Computed values

We ran SevenNet-l3i5 (machine-learned potential) on ordered Hf0.5Ti0.5O2 (No. 119) (at 10 GPa) and found that its volume per atom is 12.3 Å³/atom.
When the Ti-Mo compound TiMo (No. 166) is calculated with PBE, the volume per atom is 16.3 Å³/atom.
We ran SevenNet-l3i5 (machine-learned potential) on Zn8S7Se (P3m1) and found that its volume per atom is 20.7 Å³/atom.
We ran r2SCAN on rock-salt InP (Fm-3m) and found that its volume per atom is 20.7 Å³/atom. Experiment gives InP (F-43m) a volume of 25.03 Å³/atom (diffraction).
When NbW2Si6 (niobium tungsten silicide) (No. 69) is calculated with PBEsol, the volume per atom is 13.7 Å³/atom.
We ran PBEsol on ordered In0.6Al0.2Ga0.2P (No. 8) and found that its volume per atom is 23.2 Å³/atom.
We ran LDA on cubic perovskite caesium lead chloride and found that its volume per atom is 33.4 Å³/atom. In experiments on it, the volume is 35.22 Å³/atom (diffraction).
We ran PBE+D3(BJ) on Mg2CaCl6 (magnesium calcium chloride) (No. 12) and found that its volume per atom is 23.8 Å³/atom.